Compound	Symmetry	Case	observed	Theory	Calculated E_g [eV]
LiPb2O6I	#225	-	-	TPSS	2.4
MnFeAl2	#123	-1% [100] uniaxial strain	-	GGA-PBEsol	0.0
Nb4S3Se5	P3m1	-3% biaxial strain in the (0001) plane	-	GGA-PBE	0.0
ZrSi5N8	#6	-	-	GGA-PBEsol	2.5
ReB2	#59	-	-	GGA-PBE	0.0
CuAu-ordered AlGaN2	P-4m2	-2% biaxial strain in the (001) plane	-	GGA-PBEsol	2.8
Ni2Cu5	#12	-1% (001) biaxial strain	-	GGA-PBEsol	0.0
cubic perovskite SrVO3	-	-	-	HSE06	0.0
ReVS2Se2	#156	at 1.5 gigapascals	-	LDA (VWN)	0.0
W2SSe3	-	sheet	-	RPBE	0.0
Ag2In	#166	-	-	GGA-PBE	0.0
Tl2KVF6	Fm-3m	-	-	RPBE	0.0
PbSi2N4	#122	cell parameters taken from GeSi2N4	-	GGA-PBEsol	1.6
CsYHf2O6	P4/mmm	-	-	MS2	3.2
PdNi3Ge4	Pm	at 1.5 GPa	-	GGA-PBE	0.0
NaBi2NbO6	P4mm	-	-	LDA	1.0
CoRuCuAl	#119	cell parameters taken from CoNiCuAl	-	LDA	0.0
LiSbS2	#47	-	-	GGA-PBEsol	0.0
vacancy-ordered double perovskite Cs2PtCl6	#225	+0.75% (001) biaxial strain	unstrained Cs2PtCl6 (Fm-3m): optical gap 2.16 eV (powder)	GLLB-SC	3.6
CrPtTe4	#10	at 4 gigapascals	-	rev-vdW-DF2	0.0
InSe	-	sheet, +2% biaxial strain in its plane	-	HSE06@PBE	2.3
Ca2ZrSnO6	P4/mmm	-	-	GGA-PBE	2.5
SrCd2As2	P-3m1	-	-	GGA-PBEsol	0.2
BN	#194	-	BN (hexagonal, P63/mmc): band gap 6.4 eV (approximate)	HSE06	2.6
LaLuAl2O6	#155	at 8 gigapascals	-	GGA-PBE	4.9
AuScI4	C2/m	-	-	r2SCAN+rVV10	0.5
CaMgF4	#36	at 4 gigapascals	-	HSE06@PBE	9.1
Nb5CN4	#166	at 6 gigapascals	-	GGA-PBEsol	0.0
Au2CdSnTe4	#121	at 1 gigapascals	-	GGA-PBEsol	0.0
Pb2ZrTiO6	#160	+1% (0001) biaxial strain	-	HSE03	3.9
Ge2SiC	#25	at 3 gigapascals	-	GGA-PBE	0.0
BaCaTi2O6	#99	cell parameters taken from BaSrTi2O6	-	GGA-PBE	1.9